Calculated properties

When ZnSO4·7H2O (P212121) is measured, the formation enthalpy is -3077.8 kJ/mol for ZnSO4(H2O)7 (298 K). BEEF-vdW predicts that ZnSO4·7H2O [P212121] has a ΔEf of -1.05 eV atom⁻¹. Experimentally, Cu3Ba4Ge20 (Pm-3n) has a = 10.676 Å (diffraction). DFT (PBEsol) gives type-I clathrate Cu3Ba4Ge20 a length of lattice vector a of 10.618 Å. r2SCAN meta-GGA predicts that hexagonal Mo3Ni2O8 [#186] has a ΔEf of -1.82 eV atom⁻¹. Experimentally, ZnCr2S4 (Fd-3m) has a volume of 17.72 Å³/atom (diffraction). DFT-LDA gives thiospinel zinc thiochromite an average volume per atom of 16.4 Å³ per atom. In the lab, SiC (F-43m) shows a formation enthalpy of -65 kJ/mol (β, cubic, 298 K). r2SCAN+D3 gives 3C-SiC [F-43m] a ΔEf of -0.33 eV atom⁻¹. Experiment gives MnS (Fm-3m) an ordered moment of 4.54 μB (powder, for Mn, 4.2 K, neutron diffraction). r2SCAN0 predicts that alabandite (manganous sulfide) has a μ_spin(Mn) of 4.49 μ_B. optB86b-vdW gives corundum-type dititanium trioxide an elastic tensor component C33 of 317 GPa, an elastic tensor component C44 of 96.7 GPa and an elastic tensor component C66 of 87.7 GPa. DFT-LDA predicts that stibnite (diantimony trisulfide) has a highest vibrational frequency at Γ including longitudinal-transverse optical splitting of 323 cm^-1. As measured, V4GaS8 (F-43m) has a = 9.665 Å (295 K, synchrotron powder X-ray diffraction). BLYP predicts that cubic V4GaS8 [#216] has a length of lattice vector a of 9.961 Å. LAK gives perovskite potassium trifluoronickelate a ΔEf of -2.88 eV atom⁻¹. vdW-DF3-opt2 gives Mo2BC [Cmcm] a ΔEf of -0.31 eV atom⁻¹. As measured, BiSBr (Pnma) has a = 8.02, b = 4.01, c = 9.7 Å (diffraction, on the paper's own axes). r2SCAN meta-GGA predicts that demicheleite-(Br) (bismuth thiobromide) has a length of lattice vector a of 8.369 Å, a cell parameter along the b axis of 4.084 Å and a unit cell dimension c of 10.134 Å. Measurements on FeTi (Pm-3m) find a volume of 13.18 Å³/atom (diffraction). HSE06+D3 gives CsCl-type FeTi an average volume per atom of 13.6 Å³ per atom. Measurements on Tl2Te (C2/c) find a volume of 32.68 Å³/atom (293 K, diffraction). PBE+D3 predicts that monoclinic Tl2Te (thallous telluride) [#15] has an average volume per atom of 33.0 Å³ per atom. In the lab, Hf (P63/mmc) shows a shear modulus of 55.8 GPa (hcp), a Young's modulus of 138 GPa (hcp, 294 K), a Poisson's ratio of 0.3 (97.0 wt% Hf, 2.8 wt% Zr), a C11 of 181.1 GPa (single crystal, 298 K), a C12 of 77.2 GPa (single crystal, 300 K) and a C13 of 66.1 GPa (α, hcp, single crystal, 298 K, adiabatic). BEEF-vdW gives hcp Hf [P63/mmc] an isotropic shear modulus of 58.0 GPa, an isotropic Young's modulus of 148 GPa, an isotropic Poisson's ratio of 0.279, an elastic tensor component C11 of 189 GPa, an elastic tensor component C12 of 74.2 GPa and an elastic tensor component C13 of 69.7 GPa. Experiment gives CoZr2 (I4/mcm) a = 6.364, c = 5.518 Å (diffraction). PBE+D3 gives tetragonal CoZr2 [#140] a length of lattice vector a of 6.271 Å and a unit cell dimension c of 5.396 Å.